{"formula": "rock-salt cadmium telluride", "xc": "MGGAC", "calculated E_gap [eV]": 0.00, "experimental value": "CdTe (F-43m): band gap = 1.47 eV (300 K)"}
{"formula": "GaAu3Te4", "sg": "I-42m", "xc": "DFT-r2SCAN", "formation energy per atom [eV atom⁻¹]": -0.13}
{"formula": "CuLiSr2P2", "sg": "Pmm2", "case": "2/2 superlattice", "xc": "PET-OMat-S (machine-learned potential)", "mean atomic volume [Å^3/atom]": 21.7}
{"formula": "Cu2KRbC4", "sg": "P-4m2", "case": "1/1 superlattice", "xc": "PBE0-1/3", "median photon energy hν for optical transitions [eV]": 8.242}
{"formula": "ZrTiIr6", "sg": "R-3m", "case": "2 + 2 superlattice", "xc": "MACE-MPA-0 (machine-learned potential)", "B0 [GPa]": 291}
{"formula": "La2MgN2", "sg": "I4/mmm", "xc": "HSEsol", "calculated E_gap [eV]": 0.00}
{"formula": "Mn2WCrO8", "sg": "Amm2", "case": "1/1 superlattice", "xc": "DFT-r2SCAN", "theoretical density [g/cm^3]": 5.011, "mean nearest-neighbour (NN) spacing [Å]": 1.773, "lattice parameter along the a axis [Å]": 6.500, "b [Å]": 5.724, "lattice constant c [Å]": 8.439, "mean bond length at the Cr site for 4-fold coordination [Å]": 1.670}
{"formula": "Cu3NiPt2Pd2", "sg": "P4/mmm", "case": "2/2 superlattice", "xc": "DFT-r2SCAN", "DOS within ~0.4 eV of EF [states/eV per atom]": 0.752, "spin polarisation in the vicinity of the Fermi level [%]": -28.65, "maximum local spin moment [Bohr magnetons]": 1.101, "orbital magnetic moment of the most magnetic element [Bohr magnetons]": 0.074}
{"formula": "GaIr2Ge", "sg": "Pmc2_1", "case": "1/1 superlattice", "xc": "DFT-r2SCAN", "mean bond length at the Ge site for 10-fold coordination [Å]": 2.704}
{"formula": "CdCN2 (cadmium cyanamide)", "sg": "R-3m", "xc": "DFT-PBEsol", "photon energy at which the absorption coefficient reaches 10 μm⁻¹ [eV]": 3.870, "R(589 nm) [%]": 15.99, "optical constant n at 589 nm": 2.332, "optical constant k at λ = 589 nm": 0.000, "optical constant n at 193 nm": 1.975, "optical constant k at λ = 193 nm": 1.194}
{"formula": "CaAu3Ga", "sg": "I4mm", "xc": "DFT-PBEsol", "mean atomic volume [Å^3/atom]": 20.4, "experimental value": "CaAu3Ga (Pa-3): volume = 18.77 Å³/atom (273 K, diffraction)"}
{"formula": "HfNbMn2", "sg": "P4/mmm", "xc": "PET-OMat-S (machine-learned potential)", "isotropic shear modulus μ (Hill approximation) [GPa]": 65.97, "polycrystalline Young's modulus (Hill) [GPa]": 175.3, "stiffness matrix element C11 [GPa]": 318.3, "stiffness matrix element C12 [GPa]": 96.81, "stiffness matrix element C13 [GPa]": 96.92, "stiffness matrix element C33 [GPa]": 315.1}
{"formula": "SrCaAg2P2", "sg": "P-3m1", "xc": "DFT-r2SCAN", "B0 [GPa]": 65}
{"formula": "L10 NiPt", "sg": "P4/mmm", "xc": "DFT (LDA)", "DOS within ~0.4 eV of EF [states/eV per atom]": 1.726, "spin polarisation in the vicinity of the Fermi level [%]": -16.76, "maximum local spin moment [Bohr magnetons]": 0.404, "experimental value": "Ni0.5Pt0.5 (alloy, Fm-3m): ordered moment = 0.28 μB (for Ni, magnetic diffuse neutron scattering)"}
{"formula": "CdCu2GeSe2S2", "sg": "Fmm2", "case": "1/1 superlattice", "xc": "PET-OMAD-S (machine-learned potential)", "B0 [GPa]": 69}
{"formula": "MoReS2SeTe", "sg": "P3m1", "case": "1/1 superlattice", "xc": "r²SCAN+D3(BJ)", "DOS within ~0.4 eV of EF [states/eV per atom]": 0.347}
{"formula": "CdGeN2 (cadmium germanium nitride)", "sg": "I-42d", "xc": "DFT-HSE06", "calculated E_gap [eV]": 2.11}
{"formula": "Ru2Hf2SiGe", "sg": "P-6m2", "case": "1/1 superlattice", "xc": "r²SCAN+SOC", "mean atomic volume [Å^3/atom]": 16.2}
{"formula": "FeCl2 (iron(II) chloride)", "case": "sheet, bilayer, parallel stacking, Cl above subsurface Cl", "xc": "rev-vdW-DF2", "magnetic moment [Bohr magnetons per atom]": 1.33}
{"formula": "Lu4Sb2BiAs", "sg": "R-3m", "case": "1/1 superlattice", "xc": "DFT (LDA)", "DOS within ~0.4 eV of EF [states/eV per atom]": 0.180}
{"formula": "BiPt2CaSb", "sg": "P2_1/m", "xc": "DFT (LDA)", "calculated E_gap [eV]": 0.00}
{"formula": "PbAlAg2La", "sg": "I4mm", "case": "3/3 superlattice", "xc": "MS-PBEl", "remark": "doubtful: it includes the strain energy of another functional's geometry", "formation energy per atom [eV atom⁻¹]": -0.38}
{"formula": "IrRuGaTi", "sg": "R-3m", "case": "4/4 superlattice", "xc": "DFT-r2SCAN", "theoretical density [g/cm^3]": 12.09, "mean nearest-neighbour (NN) spacing [Å]": 2.587, "lattice parameter along the a axis [Å]": 4.308, "lattice constant c [Å]": 42.15, "mean bond length at the Ga site for 8-fold coordination [Å]": 2.635, "mean bond length at the Ti site for 8-fold coordination [Å]": 2.639}
{"formula": "AlRe2V2W", "sg": "Imm2", "case": "1/1 superlattice", "xc": "r²SCAN+SOC", "formation energy per atom [eV atom⁻¹]": -0.09}